DFT results

At the HSE06 level, MnTiF6 (Fm-3m) (-1% uniaxial strain along [111]) shows an a of 7.949 angstrom, a D_calc of 2.868 g/cm^3, an average nearest-neighbour interatomic distance of 1.895 angstrom, a minimum first-shell coordination distance d_min of Ti of 1.864 angstrom, a maximum distance from Ti to its first-shell neighbors of 1.864 angstrom and an average transverse strain of 0.411 %. Measurements on unstrained MnTiF6 (VF3 type, R-3c) find a density of 3.09 g/cm³ (powder, X-ray density).

At the r²SCAN level, Ba2TaO4 (No. 139) (external pressure of 4 GPa) shows an a of 4.049 angstrom, a cell parameter along the c axis of 13.27 angstrom, a D_calc of 7.929 g/cm^3, an average nearest-neighbour interatomic distance of 2.195 angstrom, a minimum first-shell coordination distance d_min of Ta of 2.020 angstrom and a maximum distance from Ta to its first-shell neighbors of 2.025 angstrom.

According to HSE06, Y2C3N6 (C2/m) (-4.5% biaxial strain in the (001) plane) has an a of 13.65 angstrom, a unit-cell parameter b of 3.621 angstrom, a cell parameter along the c axis of 5.278 angstrom, a D_calc of 3.803 g/cm^3, an average nearest-neighbour interatomic distance of 1.417 angstrom and a minimum first-shell coordination distance d_min of C of 1.196 angstrom.

At the r²SCAN level, ordered Ge0.25Si0.75 (No. 51) (uniaxial [100] strain of +1%) shows an a of 3.924 angstrom, a unit-cell parameter b of 3.887 angstrom, a cell parameter along the c axis of 10.93 angstrom, a D_calc of 3.125 g/cm^3, an average nearest-neighbour interatomic distance of 2.374 angstrom and a minimum first-shell coordination distance d_min of Si of 2.366 angstrom.

At the r²SCAN level, chalcopyrite ZnSnP2 (No. 122) (uniaxial [110] strain of +1.5%) shows an a of 5.693 angstrom, a cell parameter along the c axis of 11.24 angstrom, a D_calc of 4.484 g/cm^3, an average nearest-neighbour interatomic distance of 2.417 angstrom, a minimum first-shell coordination distance d_min of Zn of 2.382 angstrom and a maximum distance from Zn to its first-shell neighbors of 2.393 angstrom. Measurements on unstrained ZnSnP2 (chalcopyrite, I-42d) find a = 5.65, c = 11.3 Å (298 K) and a density of 4.53 g/cm³ (from lattice constants).

At the r²SCAN level, Rb2CaCl2I2 (No. 139) shows an a of 5.379 angstrom, a cell parameter along the c axis of 18.59 angstrom, a D_calc of 3.308 g/cm^3, an average nearest-neighbour interatomic distance of 3.085 angstrom, a minimum first-shell coordination distance d_min of Ca of 2.689 angstrom and a maximum distance from Ca to its first-shell neighbors of 2.689 angstrom.

According to rVV10, I (No. 13) has an a of 4.441 angstrom, a unit-cell parameter b of 4.715 angstrom, a cell parameter along the c axis of 8.920 angstrom, a D_calc of 4.986 g/cm^3, an average nearest-neighbour interatomic distance of 3.005 angstrom and a β angle of the conventional unit cell of 115.2 deg. Experiment gives I (orthorhombic, Cmce) a density of 4.94 g/cm³ (293 K).

At the r2SCAN+D3(BJ) level, monoclinic GaTe (C2/m) shows an a of 17.60 angstrom, a unit-cell parameter b of 4.088 angstrom, a cell parameter along the c axis of 10.55 angstrom, a D_calc of 5.373 g/cm^3, an average nearest-neighbour interatomic distance of 2.539 angstrom and a β angle of the conventional unit cell of 105.4 deg. Experimentally, it has a = 17.404, b = 4.077, c = 10.456 Å (on the paper's own axes) and a density of 5.44 g/cm³ (monoclinic).

According to HSE06, ordered Mg0.5Cd0.25Hg0.25Te (No. 156) (biaxially strained by +2% in the (0001) plane) has an a of 4.703 angstrom, a cell parameter along the c axis of 14.80 angstrom, a D_calc of 5.108 g/cm^3, an average nearest-neighbour interatomic distance of 2.834 angstrom, a minimum first-shell coordination distance d_min of Te of 2.808 angstrom and a maximum distance from Te to its first-shell neighbors of 2.863 angstrom.

According to r²SCAN, ordered In0.25Ga0.25Al0.5P (No. 8) (biaxially strained by -4.5% in the (001) plane) has an a of 12.50 angstrom, a unit-cell parameter b of 3.762 angstrom, a cell parameter along the c axis of 7.043 angstrom, a D_calc of 3.668 g/cm^3, an average nearest-neighbour interatomic distance of 2.336 angstrom and a minimum first-shell coordination distance d_min of In of 2.475 angstrom.

According to r2SCAN+rVV10, TaB2F8 (No. 12) (remark: doubtful: two programs disagree under rVV10) has an a of 11.68 angstrom.

At the r²SCAN level, Be3Zn3S5Se (No. 156) (biaxially strained by +1% in the (0001) plane) shows an a of 3.694 angstrom, a cell parameter along the c axis of 18.02 angstrom, a D_calc of 3.606 g/cm^3, an average nearest-neighbour interatomic distance of 2.207 angstrom, a minimum first-shell coordination distance d_min of Zn of 2.299 angstrom and a maximum distance from Zn to its first-shell neighbors of 2.371 angstrom.

At the rev-vdW-DF2 level, 3R-MoS2 (R3m) (at 2 GPa) shows an a of 3.156 angstrom, a cell parameter along the c axis of 17.89 angstrom, a D_calc of 5.169 g/cm^3, an average nearest-neighbour interatomic distance of 2.403 angstrom, a minimum first-shell coordination distance d_min of Mo of 2.403 angstrom and a maximum distance from Mo to its first-shell neighbors of 2.404 angstrom. Measurements on MoS2 (3R, R3m) at ambient pressure find a = 3.164, c = 18.364 Å (natural 2H+3R mixed-polytype sample, X-ray diffraction) and a density of 5.0098 g/cm³ (single crystal).

At the r²SCAN level, CoNi3 (P4/mmm) shows an a of 2.447 angstrom, a cell parameter along the c axis of 7.046 angstrom, a D_calc of 9.252 g/cm^3, an average nearest-neighbour interatomic distance of 2.447 angstrom and a mean nearest-neighbour (NN) distance of nickel for a coordination number of 12 of 2.461 angstrom.

At the r²SCAN level, ordered SrMgSi0.5Ge0.5 (No. 99) (uniaxial [110] strain of -1.5%) shows an a of 4.513 angstrom, a cell parameter along the c axis of 7.594 angstrom, a D_calc of 3.485 g/cm^3, an average nearest-neighbour interatomic distance of 2.963 angstrom, a minimum first-shell coordination distance d_min of Sr of 3.296 angstrom and a maximum distance from Sr to its first-shell neighbors of 3.439 angstrom.

At the HSE06 level, Cd3Zn3S2Te4 (No. 156) shows an a of 4.322 angstrom, a cell parameter along the c axis of 21.41 angstrom, a D_calc of 5.314 g/cm^3, an average nearest-neighbour interatomic distance of 2.590 angstrom, a minimum first-shell coordination distance d_min of Cd of 2.532 angstrom and a maximum distance from Cd to its first-shell neighbors of 2.839 angstrom.

According to r²SCAN, La2TiNbGe2 (P-4m2) has an a of 4.105 angstrom, a cell parameter along the c axis of 8.452 angstrom, a D_calc of 6.574 g/cm^3, an average nearest-neighbour interatomic distance of 2.861 angstrom, a minimum first-shell coordination distance d_min of Nb of 2.747 angstrom and a maximum distance from Nb to its first-shell neighbors of 2.903 angstrom.

At the HSE06 level, Cd4Zn3S6Se (No. 160) (biaxially strained by +0.5% in the (0001) plane) shows an a of 4.054 angstrom, a cell parameter along the c axis of 69.81 angstrom, a D_calc of 4.598 g/cm^3, an average nearest-neighbour interatomic distance of 2.450 angstrom, a minimum first-shell coordination distance d_min of Se of 2.458 angstrom and a maximum distance from Se to its first-shell neighbors of 2.592 angstrom.

According to r²SCAN, CaZrCo2 (No. 123) has an a of 3.255 angstrom, a cell parameter along the c axis of 6.813 angstrom, a D_calc of 5.734 g/cm^3 and an average nearest-neighbour interatomic distance of 2.784 angstrom.

According to HSE06, OsRuFe2P8 (C2/m) (-1% uniaxial strain along [001]) has an a of 9.935 angstrom, a unit-cell parameter b of 5.616 angstrom, a cell parameter along the c axis of 7.530 angstrom, a D_calc of 6.751 g/cm^3, an average nearest-neighbour interatomic distance of 2.240 angstrom and a minimum first-shell coordination distance d_min of Fe of 2.241 angstrom.

At the r²SCAN level, ordered Ga0.25Al0.75P0.5As0.5 (No. 25) (external pressure of 1.5 GPa) shows an a of 3.918 angstrom, a unit-cell parameter b of 3.919 angstrom, a cell parameter along the c axis of 11.06 angstrom, a D_calc of 3.545 g/cm^3, an average nearest-neighbour interatomic distance of 2.390 angstrom and a minimum first-shell coordination distance d_min of Al of 2.366 angstrom.

At the r²SCAN level, Ga3B2NP4 (No. 160) shows an a of 3.459 angstrom, a cell parameter along the c axis of 43.12 angstrom, a D_calc of 4.112 g/cm^3 and an average nearest-neighbour interatomic distance of 2.023 angstrom.

At the r²SCAN level, AuAgCuZn (No. 216) shows an a of 6.202 angstrom, a D_calc of 12.08 g/cm^3 and an average nearest-neighbour interatomic distance of 2.686 angstrom.

According to r²SCAN, Cd3SSeTe (No. 44) has an a of 4.394 angstrom, a unit-cell parameter b of 4.395 angstrom, a cell parameter along the c axis of 18.40 angstrom, a D_calc of 5.382 g/cm^3 and an average nearest-neighbour interatomic distance of 2.645 angstrom.

At the PBEsol level, BaHN (No. 107) shows an a of 4.016 angstrom, a cell parameter along the c axis of 6.309 angstrom, a D_calc of 4.973 g/cm^3 and an average nearest-neighbour interatomic distance of 1.544 angstrom.

At the r²SCAN level, zinc-blende CdTe (F-43m) (at 3 GPa) shows an a of 6.421 angstrom, a D_calc of 6.023 g/cm^3, an average nearest-neighbour interatomic distance of 2.780 angstrom, a minimum first-shell coordination distance d_min of Te of 2.780 angstrom, a maximum distance from Te to its first-shell neighbors of 2.780 angstrom and a dilatation ΔV/V of -6.157 %. In experiments on CdTe (F-43m) at ambient pressure, the density is 5.849 g/cm³. In experiments on CdTe (zincblende, F-43m) at ambient pressure, a = 6.471 Å.

According to r²SCAN, PdAu3 (Pmm2) has an a of 2.878 angstrom, a unit-cell parameter b of 4.769 angstrom, a cell parameter along the c axis of 4.918 angstrom, a D_calc of 17.16 g/cm^3, an average nearest-neighbour interatomic distance of 2.835 angstrom and a closest interatomic contact involving gold of 2.825 angstrom.

According to PBEsol, ordered MgAs0.5P3.5 (No. 1) has an a of 5.103 angstrom, a unit-cell parameter b of 5.163 angstrom, a cell parameter along the c axis of 7.592 angstrom, a D_calc of 2.858 g/cm^3 and an average nearest-neighbour interatomic distance of 2.279 angstrom.

According to HSE06+D3, BiSeBr (P63mc) (+1.5% biaxial strain in the (0001) plane) has an a of 4.196 angstrom, a cell parameter along the c axis of 12.94 angstrom, a D_calc of 6.194 g/cm^3, an average nearest-neighbour interatomic distance of 2.916 angstrom, a minimum first-shell coordination distance d_min of Bi of 2.843 angstrom and a maximum distance from Bi to its first-shell neighbors of 3.063 angstrom. When unstrained BiSeBr (Pnma) is measured, the density is 6.94 g/cm³ (298 K, X-ray).

At the r²SCAN level, ε-TaN (No. 189) (external pressure of 4 GPa) shows an a of 5.179 angstrom, a cell parameter along the c axis of 2.899 angstrom, a D_calc of 14.42 g/cm^3, an average nearest-neighbour interatomic distance of 2.075 angstrom, a minimum first-shell coordination distance d_min of Ta of 2.034 angstrom and a maximum distance from Ta to its first-shell neighbors of 2.155 angstrom. Measurements on TaN (ε, hexagonal, P-62m) at ambient pressure find a = 5.185, c = 2.908 Å (powder, Debye-Scherrer X-ray diffraction) and a density of 14.3 g/cm³.

According to r²SCAN, NbRh5 (No. 65) has an a of 3.849 angstrom, a unit-cell parameter b of 11.50 angstrom, a cell parameter along the c axis of 3.864 angstrom, a D_calc of 11.79 g/cm^3, an average nearest-neighbour interatomic distance of 2.688 angstrom and a minimum first-shell coordination distance d_min of Nb of 2.685 angstrom.

At the r²SCAN level, Rb2PdF2Cl2 (No. 25) shows an a of 3.926 angstrom, a unit-cell parameter b of 6.781 angstrom, a cell parameter along the c axis of 6.774 angstrom, a D_calc of 3.556 g/cm^3 and an average nearest-neighbour interatomic distance of 2.348 angstrom.